DFT results

Formula, Symmetry, Case, Functional, Result, measured
ordered In0.5Ga0.5As, "P3m1, trigonal", at the lattice parameters of InGaP2, hybrid DFT (HSE06), calculated direct band gap 0.990 eV, "In0.5Ga0.5As (alloy, F-43m): band gap 0.72 eV (polycrystal, 300 K, direct, n = 5e16 to 2.5e18 cm-3, photoconductivity)"
Ag1 Au1 La2 O4, "P-1, triclinic", uniaxial [010] strain of +2%, DD-r²SCANH, calculated direct band gap 3.441 eV, -
ordered Zn0.2Cd0.8Se0.4Te0.6, "Cm, monoclinic", -, PBE0, calculated direct band gap 1.836 eV, -
Rb2TiClBr5, I4mm, -, DFT (r2SCAN), calculated direct band gap 1.776 eV, -
Ga2 Se1 Te2, "Imm2, orthorhombic", uniaxial [100] strain of +2.25%, hybrid DFT (HSE06), calculated direct band gap 1.895 eV; energy relative to the unstrained structure 2.850 meV atom⁻¹; tension-positive uniaxial stress 1.406 GPa, "unstrained Ga2 Se1 Te2 (defect zincblende with ordered vacancy planes, F-43m): band gap 1.22 eV (optical transmission and reflectance)"
C8H6Se2, "P21/c, monoclinic", -, DFT-LDA, calculated direct band gap 2.357 eV, -
O8 S2 Sn1, "C2/m, monoclinic", -, DFT (r2SCAN), calculated direct band gap 3.647 eV, -
Bi1 Ca1 La1 O6 Zr1, "R3, rhombohedral", at the lattice parameters of SrLaBiZrO6, hybrid DFT (HSE06), calculated direct band gap 4.898 eV; median of the energy distribution of optical transitions 9.000 eV, -
Rb4SiO4, P-1, -1% uniaxial strain along [100], HSE06@PBE, calculated direct band gap 4.374 eV, -
Ba1 Bi1 Br1 Ca1, "R-3m, rhombohedral", uniaxial [1-100] strain of -3%, DFT (r2SCAN), calculated direct band gap 2.220 eV, -
C10H8Br2Cl2N2Pt, "P-1, triclinic", P = 1 GPa, SCAN+rVV10, calculated direct band gap 1.997 eV, -
Ba1 P10 Si7, "P1, triclinic", (001)-plane biaxial strain: +0.8%, PBEsol+D3, calculated direct band gap 0.748 eV, -
Ba1 Sb1, "P-6m2, hexagonal", -, PBE0, calculated direct band gap 2.145 eV, -
F2 O6 P2 Si1, "P-3, trigonal", -, optPBE-vdW, calculated direct band gap 6.753 eV, -
Al4 As4 Hg1 Se1, "R3m, rhombohedral", at the lattice parameters of HgGa4As4Se, hybrid DFT (HSE06), calculated direct band gap 1.915 eV, -
As4 Ba3 Bi2, "C2/c, monoclinic", -, LC-ωPBE, calculated direct band gap 5.580 eV, -